Simulation summary

[BLYP] rock-salt lithium chloride in #225: bulk modulus = 29 GPa [lab value: bulk modulus = 35.4 GPa (4.2 K)]